DFT-PBEsol run on orthorhombic La3CaSe4 in Cmmm, #65 finished: DOS within ~0.2 eV of EF = 0.500 states/eV per atom, Hill-averaged shear modulus GH = 35.98 GPa, Young's modulus E in the Hill approximation = 92.19 GPa, Poisson's ratio νH in the Hill approximation = 0.281, aggregate compressional wave velocity VP = 4.442 km/s, polycrystalline shear wave velocity = 2.451 km/s
DFT-PBEsol run on tetragonal AgCaAs in I41md, #109 finished: polycrystalline shear wave velocity = 1.869 km/s, θD^el = 221.2 K [measured: AgCaAs (P-62m): Debye temperature 278 K (single crystal, calorimetric, low-temperature Cp/T fit with T^3 and T^5 terms)]
RPA@PBEsol run on rhombohedral RuCr3V2 in R-3m, #166 (remark: doubtful: it includes the strain energy of another functional's geometry) finished: E_form = 0.07 eV/atom
PET-OMat-S (machine-learned potential) run on tetragonal PdFe2Ti3 in P4/mmm, #123 finished: Hill-averaged shear modulus GH = 60.35 GPa, Young's modulus E in the Hill approximation = 161.7 GPa, elastic modulus C11 = 287.3 GPa, elastic modulus C12 = 88.25 GPa, elastic modulus C13 = 128.5 GPa, elastic modulus C33 = 248.6 GPa
DFT (LDA) run on cubic Mn4ZrHf in F-43m, #216, up-up-down-down magnetic structure finished: net magnetic moment μ = 0.00 μB per atom
SCAN run on V2MoO8 in Cmm2 finished: E_form = -2.32 eV/atom
DFT (r2SCAN) run on Fe4Ge in I4/m, spins up-up-down (remark: doubtful) finished: energy relative to the FM-initialized state = 364.6 meV per Fe atom
DD-r2SCANH+SOC run on cubic MgSr3O4 in Pm-3m, #221 finished: calculated energy gap = 4.94 eV